DFT results

formula & space group & system & method & remark & result & measured \\
\hline
CuO$_{3}$Ta & R$\bar{3}$c & - & MACE-MPA-0 (machine-learned potential) & - & shear modulus (VRH average) 71.90 GPa; Young's modulus (Voigt–Reuss–Hill average) 193.2 GPa; ω$_{max}$(Γ) of the simulation cell 809.2 cm⁻¹; Poisson's ratio (Hill) 0.343; v$_{L}$ (polycrystal) 5.942 km s⁻¹; shear sound speed (polycrystalline) 2.902 km s⁻¹ & - \\
BLiS$_{4}$Si & I$\bar{4}$ & - & r2SCAN & - & E$_{f}$ -0.86 eV per atom & - \\
AlB$_{3}$N$_{4}$ & Imm2 & at 3 GPa & PBE+D3(BJ) & without LO-TO splitting & top zone-centre optical mode 1539 cm⁻¹ & - \\
FeCo2 & C2/m & -0.75% uniaxial strain along [001] & PBEsol & - & V/N 10.6 Å3/atom & - \\
ClCu$_{3}$S$_{3}$Te & R3m & +0.8% biaxial strain in the (0001) plane & PBE & - & lattice parameter along the a axis 7.497 Å; cell length c 10.28 Å; theoretical density 4.481 g cm⁻³; mean nearest-neighbor separation 2.337 Å; smallest first-neighbour distance of sulfur 2.294 Å; maximum first-shell S–neighbour separation r$_{max}$ 2.455 Å & unstrained ClCu3S3Te (R3m): a = 7.361, c = 10.401 Å (293 K, diffraction) \\
SnTa$_{3}$ & P6$_{3}$/mmc & - & PBE & - & V/N 19.2 Å3/atom & SnTa3 (Pm-3n): volume 18.36 Å³/atom (diffraction) \\
MnCdSn2O6 & R3 & - & PBEsol & - & magnetic moment per atom 0.50 Bohr magnetons per atom & - \\
rhombohedral O$_{8}$P$_{2}$Pb$_{3}$ & - & - & LDA & - & E$_{f}$ -2.17 eV per atom & O8P2Pb3 (C2/c): formation enthalpy -2.069 eV/atom (single crystal, 298 K) \\
tetragonal BTO & P4mm & +2% biaxial strain in the (001) plane, other dimensions held & HSE06 & - & calculated E$_{g}$^dir 3.563 eV & unstrained BaTiO3 (tetragonal, P4mm): smallest direct gap 3.13 eV (single crystal, 298 K, from k^2 extrapolation, optical absorption edge) \\
As$_{2}$Sb$_{2}$SeTe$_{5}$ & Pm & +1% biaxial strain in the (001) plane & SevenNet-0+D3(BJ) (machine-learned potential) & - & V/N 28.7 Å3/atom & - \\
NiSb (nickel antimonide) & Fm$\bar{3}$m & - & PBEsol & - & density of states N(E) averaged over approximately E$_{F}$ ± 0.2 eV 0.664 states/eV per atom; average electron speed at the Fermi level 8.443 10⁵ m/s; ΔE relative to P63/mmc 318.9 meV/atom & - \\
Au$_{2}$PdSn & F$\bar{4}$3m & - & PBE & - & V/N 18.6 Å3/atom & - \\
CoNiO$_{6}$Sr$_{2}$ & P4/mmm & -1.2% biaxial strain in the (100) plane & PBEsol & - & density of states N(E) averaged over approximately E$_{F}$ ± 0.2 eV 0.825 states/eV per atom; spin polarisation near the Fermi level -76.73 %; maximum atom-resolved spin moment 1.815 Bohr magnetons; elastic strain energy 3.180 meV/atom; mean in-plane stress (negative in compression) -3.660 GPa & - \\
Cd$_{3}$P$_{2}$ (cadmium phosphide) & P$\bar{3}$m1 & - & r2SCAN & - & V/N 21.5 Å3/atom & Cd3P2 (Pn-3m): volume 22.25 Å³/atom (diffraction) \\
Sr2IrNiO6 & I4/m & - & PBE+U & - & magnetic moment per atom 0.00 Bohr magnetons per atom & - \\
L12 CoNi$_{3}$ & - & - & LDA & - & magnetic moment per atom 0.88 Bohr magnetons per atom & CoNi3 (Fm-3m): saturation moment per atom 0.9 μB (extrapolated to 0 K and infinite field, magnetic induction) \\
rocksalt ytterbium monosulfide & - & - & PET-OMat-S (machine-learned potential) & - & V/N 19.7 Å3/atom & volume 22.87 Å³/atom (diffraction) \\
GeSiO4 & Cmmm & -2% biaxial strain in the (100) plane & PBEsol & - & lowest zone-center optical phonon frequency (negative if imaginary) 167.9 cm⁻¹; average high-frequency dielectric constant 3.775 & - \\
HfN$_{2}$Zr & P$\bar{6}$m2 & -2.4% biaxial strain in the (0001) plane & LDA+SOC & - & density of states N(E) averaged over approximately E$_{F}$ ± 0.2 eV 0.278 states/eV per atom & - \\
PdSeO$_{3}$ (palladium selenite) & - & isolated sheet, -1.5% biaxial strain in its plane & PBEsol & - & electron affinity χ 4.11 eV & - \\
As$_{3}$Ga$_{2}$In & C222$_{1}$ & - & PBE & - & E$_{f}$ -0.31 eV per atom & - \\
C$_{2}$Hf$_{5}$N$_{3}$ & C2/m & -3% biaxial strain in the (001) plane & PBE & - & density of states N(E) averaged over approximately E$_{F}$ ± 0.2 eV 0.227 states/eV per atom; mean in-plane stress (negative in compression) -19.48 GPa & - \\
GeMo$_{2}$Si$_{3}$ & Amm2 & +1.6% uniaxial strain along [100], other dimensions held & PBE & - & density of states N(E) averaged over approximately E$_{F}$ ± 0.2 eV 0.091 states/eV per atom & - \\
Al$_{2}$Ru & P$\bar{3}$m1 & - & revPBE & without LO-TO splitting & top zone-centre optical mode 343 cm⁻¹ & - \\
GeO$_{6}$SnZn$_{2}$ & R3 & +0.75% biaxial strain in the (0001) plane & r2SCAN & - & electron effective mass 0.21 m_0 & - \\
NaAuClI & Pmm2 & - & PBE+D3(BJ) & - & theoretical density 5.983 g cm⁻³; mean nearest-neighbor separation 2.655 Å; lattice parameter along the a axis 4.539 Å; unit-cell edge length b 5.052 Å; cell length c 4.627 Å; mean distance between the sodium site and the 8 closest atoms 3.160 Å & - \\
Mo$_{2}$N$_{4}$NbTi & Pmmm & on the lattice of Hf2TiNbN4 & LDA & - & density of states N(E) averaged over approximately E$_{F}$ ± 0.2 eV 0.668 states/eV per atom & - \\
CaO$_{4}$Sn$_{2}$Zn & I4mm & -2% biaxial strain in the (001) plane & PBE+D3(BJ) & - & mean in-plane stress (negative in compression) -2.688 GPa & - \\
Ta2Nb3N5 & R-3m & at 5 GPa & r2SCAN & - & lattice parameter along the a axis 3.104 Å; cell length c 38.01 Å; theoretical density 11.16 g cm⁻³; mean nearest-neighbor separation 2.182 Å; smallest first-neighbour distance of nitrogen 2.156 Å; maximum first-shell N–neighbour separation r$_{max}$ 2.230 Å & - \\
Ge2SeTe & - & sheet, +2% uniaxial strain in its plane, at right angles to a shortest lattice vector, other dimensions held & LDA & - & calculated band gap 0.70 eV & - \\
C$_{2}$TaTi & P4/mmm & - & PET-OMat-S (machine-learned potential) & - & V/N 10.7 Å3/atom & - \\
C$_{2}$MoV & P4/mmm & - & MACE-MPA-0 (machine-learned potential) & - & E$_{f}$ -0.14 eV per atom & - \\